DFT results

KGa in Pnma, orthorhombic by PBEsol -> volume 35.2 Å³/atom
MnCr$_{2}$WO$_{8}$ in Cmmm, orthorhombic by r2SCAN -> volume 10.2 Å³/atom
HgAl$_{4}$Sb$_{4}$Te in Cm, monoclinic by PBEsol -> volume 30.2 Å³/atom
C16 Al$_{2}$Cu by EAM (force field) -> volume 14.7 Å³/atom [measured: volume = 14.96 Å³/atom (diffraction)]
GaSbSe$_{2}$Te in P3m1, trigonal by rev-vdW-DF2 -> volume 26.2 Å³/atom
CsHSe in P2$_{1}$/m, monoclinic by PBEsol -> volume 32.4 Å³/atom
Sc$_{4}$SnGeSe$_{2}$ in P2/m, monoclinic by PBEsol -> volume 21.1 Å³/atom
YScAgCu in P4mm, tetragonal by PBEsol -> volume 19.6 Å³/atom
Be2AlGaSi2N6 in P1 by r2SCAN -> volume 9.2 Å³/atom
Cs$_{3}$TaPo$_{4}$ in I-43m, cubic by r2SCAN -> volume 51.8 Å³/atom
SrLaNSe in Pca2$_{1}$, orthorhombic by PET-OMat-S (machine-learned potential) -> volume 27.3 Å³/atom
Pt$_{4}$CuSn in C2/m, monoclinic by r2SCAN+D3(BJ) -> volume 15.3 Å³/atom
Sn$_{2}$SiGe$_{3}$Se$_{12}$ in P1, triclinic by r2SCAN -> volume 28.9 Å³/atom
InAlGa2P3Sb in Pm by MACE-MPA-0+D3(BJ) (machine-learned potential) -> volume 23.5 Å³/atom
Ca$_{2}$AlGaAs$_{2}$O$_{2}$ in Cm, monoclinic by r2SCAN -> volume 18.7 Å³/atom
Ba$_{4}$S$_{3}$O in P-43m, cubic by AM05 -> volume 37.5 Å³/atom
Cr3Si-type Mo$_{3}$Pt by AM05 -> volume 15.2 Å³/atom [measured: volume = 15.50 Å³/atom (diffraction)]
Mg2LaZn2 in I4/mmm by PET-OMat-S (machine-learned potential) -> volume 23.2 Å³/atom
Ca2ScAgTe4 in P2/m by PBEsol -> volume 28.2 Å³/atom
Ba$_{2}$PbSc$_{4}$O$_{9}$ in R-3m, rhombohedral by r2SCAN -> volume 14.3 Å³/atom
DyAgSb$_{2}$ in P4/nmm, tetragonal by PBEsol -> volume 23.4 Å³/atom [measured: volume = 23.78 Å³/atom (diffraction)]
TiSe$_{2}$ in Fd-3m, cubic by r2SCAN -> volume 22.6 Å³/atom [measured: TiSe2 (P-3m1): volume = 21.80 Å³/atom (diffraction)]
Mo in Im-3m, cubic by PBEsol -> volume 15.3 Å³/atom [measured: volume = 15.57 Å³/atom (diffraction)]
Sn$_{3}$SiGe$_{2}$N$_{8}$ in Cm, monoclinic by PBEsol -> volume 11.3 Å³/atom
GeS in P3m1, trigonal by r2SCAN+rVV10 (remark: doubtful: it relaxed to a cell whose proportions differ from the given one's by over 8%) -> volume 23.7 Å³/atom [measured: GeS (Pnma): volume = 20.48 Å³/atom (diffraction)]
SrAu$_{2}$SnSe$_{4}$ in I222, orthorhombic by PBEsol -> volume 27.0 Å³/atom
Zn$_{4}$SiGeSe$_{8}$ in I-4, tetragonal by PET-OMAD-S (machine-learned potential) -> volume 22.9 Å³/atom
Ga$_{2}$Te$_{4}$Se in C2/m, monoclinic by LDA -> volume 29.0 Å³/atom
Pd2Zn5 in P4/mbm by PBEsol -> volume 14.7 Å³/atom
Cu$_{4}$Ga$_{3}$FeS$_{8}$ in C2, monoclinic by PBEsol (remark: doubtful: it relaxed to a cell whose proportions differ from the given one's by over 8%) -> volume 18.4 Å³/atom
In$_{2}$TiSe$_{3}$ in P2$_{1}$/m, monoclinic by rev-vdW-DF2 -> volume 25.0 Å³/atom
Ba$_{2}$AuO$_{2}$Cl in R-3m, rhombohedral by TM -> volume 25.5 Å³/atom